crystal  space group  system  observed  method  remark  result
NiFe  P-6m2  -1.6% uniaxial strain along [1-100]  unstrained Fe0.5Ni0.5 (alloy, Fm-3m): ordered moment 2.6 μB (for Fe, neutron diffraction and magnetometry)  DFT (LDA)  -  density of states within about 0.2 eV of the Fermi level 1.045 states/eV per atom; mean Fermi velocity 3.030 10⁵ m/s; spin polarisation near the Fermi level -30.08 %; largest spin moment on one atom 2.232 μB
V6AlSb  P-6m2  at 7.5 GPa  -  DFT-PBEsol  -  density of states within about 0.2 eV of the Fermi level 1.174 states/eV per atom
zincblende SnGe  -  -1.5% biaxial strain in the (110) plane  -  DFT (LDA)  -  density of states within about 0.2 eV of the Fermi level 0.042 states/eV per atom; energy relative to the unstrained cell 4.426 meV/atom; mean in-plane stress, positive in tension -1.714 GPa
MnZnO2  Pmc21  -3% biaxial strain in the (001) plane  -  WC  doubtful  density of states within about 0.2 eV of the Fermi level 0.075 states/eV per atom; spin polarisation near the Fermi level 74.61 %
HfWN2  P-6m2  -  -  DFT-PBEsol  -  density of states within about 0.2 eV of the Fermi level 0.323 states/eV per atom; mean Fermi velocity 2.842 10⁵ m/s
WMoP3Sb  Cm  -  -  DFT (r2SCAN)  -  density of states within about 0.2 eV of the Fermi level 0.160 states/eV per atom
HfZrN2  C2/m  +1.2% shear strain between [100] and [010]  -  DFT-PBE  -  density of states within about 0.2 eV of the Fermi level 0.253 states/eV per atom; energy relative to the unstrained cell 0.701 meV/atom; shear stress 1.575 GPa
γ-TiCu  -  +0.75% uniaxial strain along [110]  -  WC  -  density of states within about 0.2 eV of the Fermi level 0.623 states/eV per atom; mean Fermi velocity 3.792 10⁵ m/s
niobium phosphide  Fm-3m  -  -  DFT (r2SCAN)  -  density of states within about 0.2 eV of the Fermi level 0.721 states/eV per atom
Zr2TiPdSi4  Pm  -3.6% biaxial strain in the (001) plane  -  DFT-PBE  -  density of states within about 0.2 eV of the Fermi level 0.521 states/eV per atom; energy relative to the unstrained cell 26.61 meV/atom; mean in-plane stress, positive in tension -7.160 GPa
TiCrNbN3  Imm2  at 16 GPa  -  DFT-PBEsol  -  density of states within about 0.2 eV of the Fermi level 0.448 states/eV per atom; spin polarisation near the Fermi level -3.10 %; largest spin moment on one atom 1.809 μB
Hf2NbCN2  Immm  -  -  DFT-PBEsol  -  density of states within about 0.2 eV of the Fermi level 0.310 states/eV per atom
NbReSSe3  P3m1  -  -  DFT (LDA)  -  density of states within about 0.2 eV of the Fermi level 0.747 states/eV per atom; largest spin moment on one atom 0.000 μB
L10 FePt  P4/mmm  +1.5% biaxial strain in the (001) plane  FePt (P4/mmm): ordered moment 2.8 μB (for Fe, by neutron diffraction, on a bulk sample)  LDA (VWN)  -  density of states within about 0.2 eV of the Fermi level 0.710 states/eV per atom; mean Fermi velocity 4.726 10⁵ m/s; spin polarisation near the Fermi level -35.72 %; largest spin moment on one atom 2.864 μB
Pt3NiGeSi3  Pm  +3% uniaxial strain along [001], other dimensions held  -  DFT (r2SCAN)  -  density of states within about 0.2 eV of the Fermi level 0.297 states/eV per atom; energy relative to the unstrained cell 10.46 meV/atom; uniaxial stress, positive in tension 7.283 GPa
LaPdRuSn2  I-4m2  +0.8% uniaxial strain along [001]  -  DFT-PBEsol  -  density of states within about 0.2 eV of the Fermi level 0.615 states/eV per atom; energy relative to the unstrained cell 0.318 meV/atom; uniaxial stress, positive in tension 0.703 GPa
scandium bismuthide  Fm-3m  -  -  DFT (r2SCAN)  -  density of states within about 0.2 eV of the Fermi level 0.157 states/eV per atom; mean Fermi velocity 6.279 10⁵ m/s
Ti2HfCN2  Imm2  +1% uniaxial strain along [100], other dimensions held  -  DFT (r2SCAN)  -  density of states within about 0.2 eV of the Fermi level 0.356 states/eV per atom
HfRhSi  P-62m  -  -  DFT-PBE  -  density of states within about 0.2 eV of the Fermi level 0.641 states/eV per atom
HfZrSe3Te  -  2D form  -  rSCAN  doubtful  density of states within about 0.2 eV of the Fermi level 0.077 states/eV per atom
RuCoNiSi6  Imm2  -  -  DFT-PBEsol  -  density of states within about 0.2 eV of the Fermi level 0.344 states/eV per atom
ZrTiSe2Te2  P2/m  -1.6% biaxial strain in the (001) plane  -  LAK  -  density of states within about 0.2 eV of the Fermi level 0.234 states/eV per atom
LiZrNbAg  Pmm2  -  -  optB88-vdW  -  density of states within about 0.2 eV of the Fermi level 0.942 states/eV per atom
SrVO2Se  P4/mmm  -  -  DFT-PBEsol  -  density of states within about 0.2 eV of the Fermi level 0.447 states/eV per atom